At the r2SCAN+rVV10 level, KTO (Pm-3m) (nonmagnetic calculation) shows an enthalpy of formation of -2.99 eV/atom. In experiments on KTaO3 (perovskite, Pm-3m), the formation enthalpy is -1408 kJ/mol (powder, calorimetry).
According to HSE06 hybrid DFT, alpha-scandium oxyhydroxide (Pnma) has an enthalpy of formation of -2.74 eV/atom. Experimentally, ScO(OH) (orthorhombic) has a formation enthalpy of -1093.3 kJ/mol, or -2.8328 eV/atom (298 K).
According to r2SCAN+rVV10, Zr2CuGa3 (Cm) has an enthalpy of formation of -0.61 eV/atom.
According to r2SCAN+rVV10, LiTi3Te6 (P-31m) has an enthalpy of formation of -0.90 eV/atom.